{"compound": "TiTaCo6", "space_group": "Fm-3m", "method": "PET-OMat-S (machine-learned potential)", "cell volume per atom [Å³ per atom]": 11.8}
{"compound": "Zr₂MoSi₂", "space_group": "P4/mbm", "method": "DFT-PBEsol", "cell volume per atom [Å³ per atom]": 16.8}
{"compound": "BaCoF₆", "space_group": "R3̄m", "method": "DFT (r2SCAN)", "cell volume per atom [Å³ per atom]": 14.0}
{"compound": "La₆InPb₂", "space_group": "P6̄2m", "method": "hybrid DFT (HSE06)", "cell volume per atom [Å³ per atom]": 34.5}
{"compound": "Nb₃MoC₄", "space_group": "R3̄m", "method": "hybrid DFT (HSE06)", "cell volume per atom [Å³ per atom]": 10.8}
{"compound": "Ni₅Al", "space_group": "P4/mmm", "method": "MS-B86bl", "cell volume per atom [Å³ per atom]": 11.0}
{"compound": "C10H8Br2Cl2N2Pt", "space_group": "P-1", "observed": "volume 13.07 Å³/atom (150 K, diffraction)", "method": "PET-MAD-S 1.6+D3(BJ) (machine-learned potential)", "cell volume per atom [Å³ per atom]": 12.8}
{"compound": "Zr2Hf4TaMoGe4", "space_group": "I4mm", "method": "DFT (r2SCAN)", "cell volume per atom [Å³ per atom]": 18.7}
{"compound": "Cs₂NaVI₆", "space_group": "P3̄m1", "method": "DFT (r2SCAN)", "cell volume per atom [Å³ per atom]": 43.2}
{"compound": "VSn₂PtS₈", "space_group": "P2/m", "system": "-1.2% uniaxial strain along [100]", "method": "r2SCAN+rVV10", "cell volume per atom [Å³ per atom]": 20.7}
{"compound": "Ta₆O", "space_group": "C2/m", "system": "at 9 GPa", "method": "DFT (r2SCAN)", "cell volume per atom [Å³ per atom]": 15.7}
{"compound": "NdIrSb", "space_group": "I4₁md", "system": "at 3 GPa", "method": "MS-B86bl", "cell volume per atom [Å³ per atom]": 23.3}
{"compound": "MgSn₂Se₃", "space_group": "C2/m", "system": "C2/m order", "method": "DFT (r2SCAN)", "cell volume per atom [Å³ per atom]": 25.3}
{"compound": "Pb₅SnZnSe₇", "space_group": "R3m", "system": "+1% uniaxial strain along [0001]", "method": "GFN1-xTB (tight binding)", "cell volume per atom [Å³ per atom]": 25.0}
{"compound": "Ca3SiO", "space_group": "Imma", "system": "-1.5% biaxial strain in the (010) plane", "observed": "unstrained Ca3SiO (Pnma): volume 20.98 Å³/atom (diffraction)", "method": "DFT-PBEsol", "cell volume per atom [Å³ per atom]": 19.8}
{"compound": "ordered SnSe₀.₈Te₀.₂", "space_group": "I4/mmm", "method": "DFT (r2SCAN)", "cell volume per atom [Å³ per atom]": 28.3}
{"compound": "La4Ga2O", "space_group": "I4/mmm", "method": "DFT (r2SCAN)", "cell volume per atom [Å³ per atom]": 27.8}
{"compound": "CdZn₄SeTe₄", "space_group": "Cm", "method": "DFT (r2SCAN)", "cell volume per atom [Å³ per atom]": 28.6}
{"compound": "UNi2Ge2", "space_group": "I4/mmm", "observed": "volume 15.96 Å³/atom (diffraction)", "method": "DFT-PBEsol", "cell volume per atom [Å³ per atom]": 15.4}
{"compound": "Ta3As4", "space_group": "I4/mmm", "method": "DFT-PBEsol", "cell volume per atom [Å³ per atom]": 16.6}
{"compound": "Mn₄AlC₂As", "space_group": "P6̄m2", "system": "spins ferromagnetic", "method": "DFT-PBEsol", "cell volume per atom [Å³ per atom]": 10.7}
{"compound": "Hf2Zr2Pt3Au", "space_group": "Amm2", "method": "DFT (r2SCAN)", "cell volume per atom [Å³ per atom]": 19.1}
{"compound": "Cu₆ZnO₈", "space_group": "Fm3̄m", "system": "-1% uniaxial strain along [111]", "method": "DFT-PBEsol", "cell volume per atom [Å³ per atom]": 12.2}
{"compound": "Nb₄W₅", "space_group": "C2/m", "method": "DFT (r2SCAN)", "cell volume per atom [Å³ per atom]": 16.7}